## cubic InRh$_2$Mg (space group Fm$\bar{3}$m, cubic)
DFT-LDA results
cell volume per atom: 15.0 Å3/atom

## hexagonal Ag$_2$B (space group P6$_3$/mmc, hexagonal)
r2SCAN+SOC results
cell volume per atom: 14.2 Å3/atom

## Ba4Hf3O10 (space group I4/mmm)
HSE06 hybrid DFT results
cell volume per atom: 15.4 Å3/atom

## Zr6C3N2 (space group C2/m)
DFT (PBEsol) results
cell volume per atom: 13.5 Å3/atom

## trigonal ordered CdSe$_{0.5}$S$_{0.5}$ (space group P3m1, trigonal), 4/4 superlattice
DFT (PBEsol) results
cell volume per atom: 26.4 Å3/atom

## tetragonal ZnRh$_2$Pd (space group I$\bar{4}$m2, tetragonal)
DFT-LDA results
cell volume per atom: 13.3 Å3/atom

## orthorhombic Al$_2$Ga$_4$N$_3$P$_3$ (space group C222, orthorhombic)
DFT (PBEsol) results
cell volume per atom: 15.2 Å3/atom

## 1T-NbTe$_2$ (space group P$\bar{3}$m1, trigonal), -1.5% uniaxial deformation along [1$\bar{1}$00]
rVV10 results
cell volume per atom: 27.8 Å3/atom
observed: unstrained NbTe2 (C2/m): volume 26.20 Å³/atom (diffraction)

## orthorhombic Al$_6$FeMn$_3$ (space group Amm2, orthorhombic)
DFT (PBEsol) results
cell volume per atom: 12.6 Å3/atom

## hexagonal Hf$_2$GeN (space group P6$_3$/mmc, hexagonal)
DFT-LDA results
cell volume per atom: 14.6 Å3/atom

## InGaScP3 (space group P63mc)
PET-MAD-S 1.6 (machine-learned potential) results
cell volume per atom: 24.1 Å3/atom

## W5Pb (space group Cmmm)
BEEF-vdW results
cell volume per atom: 17.3 Å3/atom

## monoclinic In$_2$Ga$_4$AsP$_3$BiSb (space group C2, monoclinic)
PET-OMAD-S (machine-learned potential) results
cell volume per atom: 25.2 Å3/atom

## rhombohedral RhBaAs$_2$ (space group R$\bar{3}$m, rhombohedral)
optB88-vdW results
cell volume per atom: 23.1 Å3/atom

## tetragonal Mg$_2$Ca$_7$SrBa$_2$ (space group I4mm, tetragonal)
r2SCAN meta-GGA results
cell volume per atom: 43.8 Å3/atom

## SnGeTe2 (space group P4/mmm)
MACE-MPA-0 (machine-learned potential) results
cell volume per atom: 29.9 Å3/atom

## orthorhombic Mg$_2$Pb$_2$S$_3$Se (space group Pmm2, orthorhombic)
r2SCAN+SOC results
cell volume per atom: 29.5 Å3/atom

## rhombohedral VCsCl$_6$ (space group R$\bar{3}$, rhombohedral)
PET-OMAD-S (machine-learned potential) results
cell volume per atom: 26.5 Å3/atom

## ScPbO2Cl (space group I4mm)
r2SCAN meta-GGA results
cell volume per atom: 18.0 Å3/atom

## GaAlSb2 (space group Pmm2)
r2SCAN meta-GGA results
cell volume per atom: 29.2 Å3/atom

## orthorhombic GaLiF$_4$ (space group Cmmm, orthorhombic)
DFT (PBEsol) results
cell volume per atom: 10.6 Å3/atom

## Ca2GeP2 (space group Cmc21)
PET-MAD-S 1.6 (machine-learned potential) results
cell volume per atom: 22.5 Å3/atom

## tetragonal VBaN$_2$ (space group P4/nmm, tetragonal)
HSE06 hybrid DFT results
cell volume per atom: 15.1 Å3/atom

## chalcopyrite InAgTe$_2$
SevenNet-0 (machine-learned potential) results
cell volume per atom: 35.2 Å3/atom
observed: volume 33.02 Å³/atom (diffraction)